At the r²SCAN+rVV10 level, cristobalite-type AsBO4 shows an average volume per atom of 11.2 Å³/atom. Measurements on AsBO4 (I-4) find a volume of 11.26 Å³/atom (diffraction).

According to PBEsol, the palladium gold gallium antimonide PdAuGaSb (P3m1, No. 156) has an average volume per atom of 19.5 Å³/atom.

According to PBE, tetragonal O3PbTi (P4mm, No. 99) (at 10 GPa) has an average volume per atom of 12.0 Å³/atom. In the lab, O3PbTi (P4mm) at ambient pressure shows a volume of 12.63 Å³/atom (diffraction).

At the LDA level, zinc blende AlAs (F-43m, No. 216) shows an average volume per atom of 22.4 Å³/atom. Measurements on it find a volume of 22.67 Å³/atom (diffraction).

According to vdW-DF-C09, B2 AlOs has an average volume per atom of 13.6 Å³/atom.

At the PBEsol level, the lithium zinc nitride LiZnN (F-43m, No. 216) (+3% biaxial strain in the (111) plane) shows an average volume per atom of 10.0 Å³/atom. When unstrained LiZnN (F-43m) is measured, the volume is 9.67 Å³/atom (diffraction).

According to PBE+D3(BJ), white tin (Sn) (+2% biaxial strain in the (001) plane) has an average volume per atom of 27.9 Å³/atom. In experiments on unstrained Sn (I41/amd), the volume is 27.05 Å³/atom (diffraction).

According to MEAM (force field), CoNiAl2 intermetallic (P4/mmm, No. 123) has an average volume per atom of 11.8 Å³/atom.